At the HSEsol level, beta-tritin tetranitride (P63/m) ((0001) in-plane biaxial strain of -3%, no out-of-plane cell relaxation) shows a theoretical smallest direct gap of 1.658 eV. Experiment gives unstrained Sn3N4 (γ, spinel, Fd-3m) a band gap of 1.55 eV.

At the mBJ level, yttrium orthoniobate (P-4m2) shows a theoretical smallest direct gap of 2.857 eV. Experiment gives YNbO4 (C2/c) an optical gap of 4.3 eV (luminescence excitation spectrum).

According to GLLB-SC, spinel magnesium scandium sulfide (biaxially strained by +3% in the (001) plane) has a theoretical smallest direct gap of 3.272 eV. Experiment gives unstrained MgSc2S4 (Fd-3m) a band gap of 3.0 eV (powder, 300 K, optical).

At the HSE06@PBE level, KTaO3 (Pm-3m) (+3% uniaxial strain along [110], other dimensions held) shows a theoretical smallest direct gap of 4.379 eV. When unstrained KTaO3 (Pm-3m) is measured, the smallest direct gap is 4.15 eV (295 K, spectroscopic ellipsometry).

At the PBE0 level, MgScLuO4 (Aem2) (6 GPa) shows a theoretical smallest direct gap of 6.192 eV.

According to HSE06@PBE, InGa2N3 (P63mc) has a theoretical smallest direct gap of 1.654 eV.

According to PBE, Pb3Se2Te (Immm) (-1.6% uniaxial strain along [010]) has a theoretical smallest direct gap of 0.361 eV.

At the HSE06 level, tetragonal lead(II) titanate (P4mm) shows a theoretical smallest direct gap of 3.755 eV.

At the r2SCAN level, LaHf2TaO8 (I-4) (on the lattice of LuHf2TaO8) shows a theoretical smallest direct gap of 4.460 eV.

At the RPBE level, BaCuSeF (P4/nmm) shows a theoretical smallest direct gap of 1.431 eV. In the lab, it shows a band gap of 3.0 eV (optical measurement).

At the rSCAN level, HgZnTe2 (R3m) (biaxially strained by +2% in the (0001) plane) shows a theoretical smallest direct gap of 0.400 eV.

At the HSE06 level, SrSbSe2F (P4/nmm) (biaxially strained by +1.2% in the (001) plane) (remark: doubtful: the step to a band edge, which was taken from another method's bands, may not hold here) shows a theoretical smallest direct gap of 0.170 eV.

At the PBE0 level, BaTiO3 (P4mm) (on the lattice of PbTiO3) shows a theoretical smallest direct gap of 4.963 eV. As measured, unstrained BaTiO3 (tetragonal, P4mm) has a smallest direct gap of 3.13 eV (single crystal, 298 K, from k^2 extrapolation, optical absorption edge).

At the HSE03 level, magnesium silicon nitride (P3m1) (in the MgGeN2 lattice) shows a theoretical smallest direct gap of 2.103 eV. As measured, MgSiN2 (Pna21) has a smallest direct gap of 6.35 eV (film, optical transmittance).

According to PBEsol, Bi2Ga2Al2Se9 (Pbam) has a theoretical smallest direct gap of 0.476 eV.

At the LDA level, Sc2CdS4 (Fd-3m) (in the Lu2CdS4 lattice) shows a theoretical smallest direct gap of 0.753 eV. In experiments on unstrained Sc2CdS4 (spinel, Fd-3m), the band gap is 2.3 eV.

According to HSE06@PBE, GeSi5N8 (Pm) (biaxially strained by -0.8% in the (001) plane) has a theoretical smallest direct gap of 5.674 eV.

At the GW (G₀W₀@PBE) level, yttrium orthotantalate (Cmmm) (7.5 GPa) shows a theoretical smallest direct gap of 4.292 eV. Experiment gives YTaO4 (C2/c) at ambient pressure a band gap of 5.0 eV (transmittance).

At the HSE06@PBE level, ZnCdIn4Se8 (C2) (-1% [001] uniaxial strain) shows a theoretical smallest direct gap of 1.710 eV.

According to HSE06@PBE, K3Ta2NbO9 (P4/mmm) has a theoretical smallest direct gap of 4.128 eV.

At the HSE06 level, GeSb2S2Te2 (R3m) (remark: doubtful: the step to a band edge, which was taken from another method's bands, may not hold here) shows a theoretical smallest direct gap of 0.526 eV.

According to GLLB-SC, InAlSe2 (Cm) (-2% [100] uniaxial strain) has a theoretical smallest direct gap of 2.338 eV.

According to LDA, LuAlO3 (R32) has a theoretical smallest direct gap of 4.305 eV.

At the PBEsol level, ZrO2 (Pca21) shows a theoretical smallest direct gap of 3.955 eV. In the lab, ZrO2 (monoclinic, P21/c) shows a smallest direct gap of 5.3 eV (electron energy loss spectroscopy).